Within r²SCAN, ScTaCo4Al2 (space group P4/mmm) is found to have a formation energy per atom of -0.5 eV atom⁻¹.

Within r²SCAN, CaMn2Co5 (space group R3m) (remark: the magnetic order is undecided) is found to have a maximum local magnetic moment of 3.49 Bohr magnetons, a volume magnetization μ0M of 0.00 T, a magnitude of the spin polarisation P at the Fermi energy of 0.00 % and an energy of the lowest non-ferromagnetic order relative to the ferromagnetic state of -1 meV per magnetic atom.

CaFeRuO4 (space group P21/c) was studied in r2SCAN+U, where its formation energy per atom equals -2.0 eV atom⁻¹.

CeVO4 (space group P21/m) was studied in r²SCAN, where its volume equals 14 Å³ per atom. Experiment gives CeVO4 (I41/amd) a volume of 14.73 Å³/atom (diffraction).

Within r²SCAN, PrH3 (space group Pnnm) is found to have a volumetric mass density of 5.70 g cm⁻³ and a ΔE vs. competing phases of 32 meV atom⁻¹. Experimentally, PrH3 (fcc, Fm-3m) has a density of 5.81 g/cm³.

InAlNbSe5 (space group P-1) was studied in r2SCAN+rVV10, where its formation energy per atom equals -0.7 eV atom⁻¹.

Sr4C3 (space group P4/mmm) was studied in r²SCAN, where its volume equals 32 Å³ per atom.

NiAl3Ge3 (space group P-3m1) was studied in PBEsol, where its formation energy per atom equals -0.2 eV atom⁻¹.

Within HSE06, rhombohedral Bi2Te3 (space group R-3m) is found to have a calculated band gap Eg of 0.9 eV. In experiments on it, the band gap is 0.13 eV (tetradymite-type, 300 K).

ordered Ba1.5Sr0.5HfReO6 (space group Pn-3m) was studied in r²SCAN, where its magnetization M equals 0.0 μB per atom.

CsBa3V7RuAs8 (space group C2) was studied in r²SCAN (remark: the magnetic order is undecided), where its magnetization M equals 0.0 μB per atom.

Be4As2S (space group P3m1) was studied in r2SCAN+rVV10, where its formation energy per atom equals -0.4 eV atom⁻¹.

Within r²SCAN, Li4Si3(BF4)4F12 (space group R3) is found to have a magnetization M of 0.0 μB per atom.

Rh3B7O13Br (space group F-43c) was studied in r²SCAN, where its volumetric mass density equals 5.02 g cm⁻³, its ΔE vs. competing phases equals 58 meV atom⁻¹ and its energy of cohesion equals 6.08 eV atom⁻¹.

CuCrO4 (space group Cmcm) was studied in r²SCAN, where its volumetric mass density equals 4.28 g cm⁻³, its ΔE vs. competing phases equals 11 meV atom⁻¹ and its energy of cohesion equals 4.56 eV atom⁻¹.

Within r2SCAN+rVV10, YBiHfO5 (space group P4mm) is found to have a formation energy per atom of -2.9 eV atom⁻¹.

Ni4B3 (space group C2/c) was studied in r²SCAN, where its volumetric mass density equals 7.60 g cm⁻³, its ΔE vs. competing phases equals -16 meV atom⁻¹, its energy of cohesion equals 5.59 eV atom⁻¹ and its D(EF) equals 0.39 per eV per atom. When Ni4B3 (C2/c) is measured, the density is 7.43 g/cm³ (monoclinic, theoretical density).

Within PBEsol, the (100) surface of CaY5Ni2N6 (space group P4mm) is found to have a surface energy of 1.1 J/m2.

The (001) surface of Ta2TcO7 (space group I-4m2) was studied in r²SCAN, where its surface energy equals 1.1 J/m2.

SbPS4 (space group P21/c) was studied in the learned potential PET-MAD, at its own relaxed structure and not DFT's, where its equilibrium volume predicted by a machine-learned interatomic potential equals 29.46 Å³ per atom, its formation energy from a machine learning potential at its own optimized geometries equals -0.303 eV atom⁻¹ and its ΔE_MLIP vs. competing phases (all phases MLIP-relaxed) equals 13 meV atom⁻¹. Experimentally, SbPS4 (P-1) has a volume of 25.58 Å³/atom (293 K, diffraction).

The (11-21) surface of ordered HfNbMn3Ga0.5Al0.5 (space group P3m1) was studied in r²SCAN, where its surface energy equals 2.2 J/m2.

The (112) surface of Li2LaV2O6 (space group P4/mmm) was studied in r²SCAN, where its work function equals 2.9 eV.

The (211) surface of BaCoO3 (space group Pm-3m) was studied in r²SCAN, where its surface energy equals 0.5 J/m2.

Li2MnNb2O5 (space group R3m) was studied in r2SCAN+U, where its energy lowering from the trial's own spin structure to the most stable one found, whether collinear or non-collinear equals 26.8 meV per magnetic atom, its non-collinear energy gain ΔE at fixed cell and atomic positions equals 41.0 meV per magnetic atom, its angle between the closest noncollinear magnetic moments equals 120 °, its noncollinear stabilization energy relative to the most stable collinear configuration equals 26.8 meV per magnetic atom, its energy gain of noncoplanar order over the lowest coplanar or collinear state equals 0.0 meV per magnetic atom and its stabilisation of the most favourable collinear or non-collinear magnetic structure with respect to FM equals 318 meV per magnetic atom.

Within r²SCAN, Mn3AlB (space group P63/mmc) is found to have a modulus of elasticity in shear of 80 GPa and an elastic modulus of 191 GPa.

Within r²SCAN, Ba2MnAlN3 (space group P-1) is found to have a volumetric mass density of 5.55 g cm⁻³, a ΔE vs. competing phases of 140 meV atom⁻¹ and an energy of cohesion of 4.48 eV atom⁻¹.

Within r2SCAN+rVV10, TbSn3Bi5 (space group P3m1) is found to have a volumetric mass density of 8.33 g cm⁻³, a ΔE vs. competing phases of 79 meV atom⁻¹ and a D(EF) of 0.15 per eV per atom.

Within r2SCAN+U, RuV2O5 (space group P1) is found to have a magnetization M of 0.2 μB per atom.

Within r²SCAN, PtAu2O5 (space group P2/m) is found to have a volume of 13 Å³ per atom.

The (110) surface of BaLaYHfO6 (space group P21) was studied in r²SCAN, where its surface energy equals 1.2 J/m2.

K2ReCl2F4 (space group I4/mmm) was studied in r²SCAN (remark: the magnetic order is undecided), where its maximum local magnetic moment equals 1.43 Bohr magnetons, its volume magnetization μ0M equals 0.00 T and its energy of the lowest non-ferromagnetic order relative to the ferromagnetic state equals 0.0 meV per magnetic atom.

Within r²SCAN, Sr3NiZn2Sb4 (space group P-1) is found to have a ΔE vs. competing phases of 53 meV atom⁻¹, an energy of cohesion of 3.09 eV atom⁻¹ and a D(EF) of 0.18 per eV per atom.